NaBiTeSe (P3m1), P3m1 order with 33% unlike pairs
functional: HSE06@PBE
calculated bandgap energy: 1.16 eV

HfTiI$_8$ (#5)
functional: LDA
calculated bandgap energy: 0.94 eV

Y$_2$TaAsO$_8$ (#8)
functional: HSE
calculated bandgap energy: 4.24 eV

GeZrO$_3$ (#221), at a pressure of 6 GPa
functional: LDA
calculated bandgap energy: 1.45 eV

SnSi$_3$O$_8$ (#12), ε$_{biax}$ = -0.5% in the (100) plane
functional: WC
calculated bandgap energy: 2.98 eV

SiO2 (P6222), +3% biaxial strain in the (0001) plane
functional: optB88-vdW
calculated bandgap energy: 5.39 eV
measured: unstrained SiO2 (amorphous, fused silica): band gap 8.9 eV

Na$_2$TeO$_3$ (#28), +1.5% axial strain along [100] at fixed cross-section
functional: RPBE
calculated bandgap energy: 2.61 eV

BaSrZr$_2$O$_6$ (#123), P4/mmm-type order, 33% pairs of dissimilar atoms
functional: r2SCAN+rVV10
remark: doubtful: the cells may differ in a second way, such as a distortion that only some of them made, so their differences needn't come from the stated change
calculated bandgap energy: 3.70 eV

In$_3$GaSe$_4$ (#156)
functional: PBE+D3(BJ)
calculated bandgap energy: 0.36 eV

Al$_6$P$_5$As (#115)
functional: HSE06@PBE
calculated bandgap energy: 2.12 eV

delta′-Ti$_2$N (#141), (001) biaxial strain, ε$_∥$ = -2.4%, ε$_⊥$ = 0
functional: GGA-PBEsol
calculated bandgap energy: 0.00 eV

α-PbO (#129)
functional: GW (G0W0 from PBE)
calculated bandgap energy: 1.83 eV
measured: band gap 1.9 eV (tetragonal, indirect)

Y$_2$CdP$_2$Br$_2$ (#160)
functional: HSE
calculated bandgap energy: 1.19 eV

Bi$_3$Te$_2$Se (#156), -1.5% uniaxial strain parallel to [1$\bar{1}$00]
functional: HSE
remark: doubtful: the step to a band edge, which was taken from another method's bands, may not hold here
calculated bandgap energy: 0.35 eV

RuTaO$_4$ (#65), at a pressure of 15 GPa
functional: GGA-PBE
calculated bandgap energy: 0.00 eV

GaS (#166)
functional: HSEsol
calculated bandgap energy: 2.28 eV
measured: GaS (3-layer polytype, R-3m): band gap 2.55 eV (film, room-temperature photoluminescence)

NaAuBr$_2$ (#166), at a pressure of 0.5 GPa
functional: GGA-PBEsol
calculated bandgap energy: 0.72 eV

GeS (#160)
functional: GGA-PBE
calculated bandgap energy: 0.55 eV
measured: GeS (orthorhombic layered, Pnma): band gap 1.69 eV (80 K, optical absorption)

CoNiSnSi (P4mm), -1% biaxial strain in the (001) plane
functional: GGA-PBE
calculated bandgap energy: 0.00 eV

Zr$_2$CN (#227)
functional: GGA-PBEsol
calculated bandgap energy: 0.00 eV

Hf$_3$N$_2$O$_3$ (#63), -2.25% uniaxial strain parallel to [100]
functional: PBE0@PBE
calculated bandgap energy: 5.48 eV

Y$_2$Sc$_2$Al$_3$N$_7$ (#166), ε$_{biax}$ = +1.2% in the (0001) plane
functional: LDA
calculated bandgap energy: 0.27 eV

Hg$_3$CdS$_2$Te$_2$ (#123), at a pressure of 3 GPa
functional: GGA-PBE
calculated bandgap energy: 0.00 eV

LaNi2Zn (P63/mmc)
functional: GGA-PBE
calculated bandgap energy: 0.00 eV